First-principles data

DFT-PBE run on NiTiO2Br2, nanosheet finished: calculated VBM–CBM gap = 0.2 eV
B3LYP run on TiO2(B) [C2/m], +3.6% uniaxial strain along [010] finished: calculated VBM–CBM gap = 4.4 eV; vs observed: TiO2 (TiO2 (B), C2/m): band gap 3.0 eV (n-type)
HSE06@PBE run on MgGaAlO4 [Imma] finished: calculated VBM–CBM gap = 5.7 eV
HSE06@PBE run on Na6LiAgS4 [C2/m], -1% biaxial strain in the (010) plane finished: calculated VBM–CBM gap = 3.5 eV
DFT-r2SCAN run on V2CO [R-3m], at a pressure of 6 GPa finished: calculated VBM–CBM gap = 0.0 eV
rev-vdW-DF2 run on Hf2ZrTi2N5 [Cm], +2.4% biaxial strain in the (010) plane, other dimensions held finished: calculated VBM–CBM gap = 0.0 eV
HSEsol run on YSc2In2N5 [Cmmm] finished: calculated VBM–CBM gap = 1.5 eV
HSE06@PBE run on Na3NbO8 [I-42m], -2% biaxial strain in the (001) plane (remark: doubtful: the step to a band edge, which was taken from another method's bands, may not hold here) finished: calculated VBM–CBM gap = 5.1 eV
HSE06@PBE run on Ge2Y2Te5 [P-3m1] finished: calculated VBM–CBM gap = 1.4 eV
DFT-PBE run on K2OsCl4Br2 [Imm2], at 2 GPa finished: calculated VBM–CBM gap = 0.0 eV
r2SCANh run on ordered PbHf0.5Ti0.5O3 [Pmm2], uniaxial [010] strain of -0.75% finished: calculated VBM–CBM gap = 3.5 eV
DFT-PBE run on Hf4ZrC5 [I4/mmm], -1.5% biaxial strain in the (001) plane finished: calculated VBM–CBM gap = 0.0 eV
DFT (LDA) run on BN [F-43m], -2% biaxial strain in the (001) plane finished: calculated VBM–CBM gap = 4.1 eV; vs observed: unstrained BN (zincblende, F-43m): band gap 6.3 eV (single crystal, indirect, band edge emission)
DFT-PBEsol run on Nb2W5 [C2/m], -1% biaxial strain in the (010) plane finished: calculated VBM–CBM gap = 0.0 eV
HSE06@PBE run on diphosphorus triselenide [P2_1/c] finished: calculated VBM–CBM gap = 2.1 eV
GW (G₀W₀@PBE) run on wurtzite GaP [P63mc], +1.5% biaxial strain in the (0001) plane finished: calculated VBM–CBM gap = 1.9 eV; vs observed: GaP (wurtzite, P63mc): band gap 2.13 eV (nanostructure, 4 K)